Calculated properties

PET-OMat-S (machine-learned potential) run on CoNiCu [P3m1], under biaxial strain of -1.5% in the (10-10) plane finished: energy relative to the unstrained cell = 4.937 meV/atom, mean in-plane stress, positive in tension = -4.847 GPa
rev-vdW-DF2 run on CoSBr, 2D form finished: electron affinity = 5.85 eV
DFT (PBE) run on MgZnO2 [P-6m2] finished: calculated band gap = 1.31 eV [measured: MgZnO2 (alloy, P63mc): band gap 4.5 eV (film)]
DFT (PBE) run on CuCoOSe [R3m], on the lattice of PdCoOSe finished: mean distance to the nearest neighbour = 2.038 Å, mean distance from the Cu site to its first shell of neighbours = 1.887 Å
DFT (PBEsol) run on manganese selenide (MnSe) [P6₃/mmc], under biaxial strain of +0.5% in the (10-10) plane finished: lowest optical phonon at the zone centre (negative if imaginary) = 95.49 cm⁻¹
DFT (PBE) run on TaNb₃C₃ [R3m], under biaxial strain of +1.5% in the (0001) plane finished: density of states within about 0.2 eV of the Fermi level = 0.377 states/eV per atom, energy relative to the unstrained cell = 9.031 meV/atom, mean in-plane stress, positive in tension = 7.448 GPa
GFN1-xTB (tight binding) run on GeSi₂N₄ [P2₁/m], under biaxial strain of -0.8% in the (001) plane finished: volume = 11.7 Å³ per atom
DFT (PBEsol) run on ScAl₅N₆ [C2/m], -1% [010] uniaxial strain finished: hole mass (harmonic mean over directions) = 0.551 m_e, energy relative to the unstrained cell = 1.402 meV/atom, uniaxial stress, positive in tension = -4.977 GPa
r2SCAN meta-GGA run on TaNbP2 [Pm] finished: density of states within about 0.4 eV of the Fermi level = 0.443 states/eV per atom
PET-OMat-S (machine-learned potential) run on Sc₂YAl₃N₆ [C2/m] finished: bulk modulus = 158 GPa
DFT-LDA run on Co₅Cu₃ [Fmm2], under biaxial strain of -1% in the (010) plane finished: calculated band gap = 0.00 eV
DFT-LDA run on SnSi₂O₆ [C2] finished: lattice constant a = 9.036 Å, lattice constant b = 4.769 Å, lattice constant c = 5.611 Å, density = 3.721 g/cm³, mean distance to the nearest neighbour = 1.654 Å, β of the conventional cell = 90.63 °
SevenNet-0 (machine-learned potential) run on Mn₂FeNi [P4/mmm] finished: volume = 11.8 Å³ per atom
DFT (PBE) run on Pr₂RhNi₂Ga₉ [Cmcm] finished: volume = 17.1 Å³ per atom
PET-MAD-S 1.6 (machine-learned potential) run on Hf3ZrO8 [Pmm2], -0.5% uniaxial strain along [001] finished: volume = 11.1 Å³ per atom
DFT (PBEsol) run on Na₄Mg₂SeS₃ [Fmm2], +3% [010] uniaxial strain finished: volume = 25.6 Å³ per atom